DFT results

At the r2SCANh level, orthorhombic CaO24Pb7Ti4Zr4 (No. 42) shows a volume of 13.4 Å³ per atom.

According to r2SCAN, Ba6CaHf(BO3)6 (R-3) has a volume of 14.2 Å³ per atom.

At the r2SCAN+rVV10 level, cubic AlKO2 (No. 227) shows a volume of 15.8 Å³ per atom. In experiments on AlKO2 (Pbca), the volume is 14.35 Å³/atom (300 K, diffraction).

According to r2SCAN+rVV10, orthorhombic Hf2O6Ti (No. 60) has a volume of 11.3 Å³ per atom.

At the r2SCAN level, Ca6HfO8 (Fm-3m) shows a volume of 14.4 Å³ per atom.

At the r2SCAN level, rhombohedral Au8Ce3In4Y (No. 166) shows a volume of 22.2 Å³ per atom.

According to r2SCAN, Sr2(O2)F2 (C2/m) has a volume of 16.5 Å³ per atom.

At the r2SCAN level, monoclinic Au9Hf (No. 12) shows a volume of 17.8 Å³ per atom.